Crystal  Space group  System  Functional  Remark  Result  experimental value
S3Se3Sn2Ti  P3m1  -  HSE06+D3(BJ)  -  calculated band-gap energy 1.05 eV  -
ordered HgGeP1.5As0.5  C2  -  DFT (LDA)  -  formation energy from the elements 0.00 eV atom⁻¹  -
GeIrTi  P-6m2  -0.75% uniaxial strain along [0001]  DFT-r2SCAN  -  calculated band-gap energy 0.00 eV  unstrained GeIrTi (Pnma): band gap = 0 eV (a metal, no gap)
ordered In0.25Ga0.5Al0.25As  R3m  -  DFT-PBEsol  -  softest optical mode frequency at q = 0 (negative if unstable) 40.80 cm⁻¹; average lattice thermal conductivity at room temperature 16.51 W/m-K; κL perpendicular to c at room temperature 19.24 W/m-K; isotopically pure lattice thermal conductivity κ_pure at room temperature, averaged over x, y and z 16.66 W/m-K  -
O3SrZn2  Cmmm  -  CHGNet 0.3.0 (machine-learned potential)  -  atomic volume 14.4 Å³ per atom  -
Cl3Cs2FKRb  Pm  -  DFT-r2SCAN  -  density 3.052 g cm⁻³; average nearest-neighbor distance ⟨dNN⟩ 3.005 Å; a 7.915 Å; lattice parameter b 4.690 Å; lattice parameter c 7.966 Å; conventional unit cell angle β 108.4 deg  -
CuSnZr  P6_3mc  -  DFT-PBEsol  without LO-TO splitting  highest Γ-point phonon frequency 219 cm⁻¹  -
cubic BaNbO3  -  -  SevenNet-0 (machine-learned potential)  without LO-TO splitting  highest Γ-point phonon frequency 455 cm⁻¹  -